Simulation summary

Within DFT (r2SCAN), HfN (P6₃/mmc) (-0.75% strain applied along the [0001] axis) is found to have a volume of 11.6 Å³/atom. In the lab, unstrained HfN (Fm-3m) shows a volume of 11.53 Å³/atom (diffraction).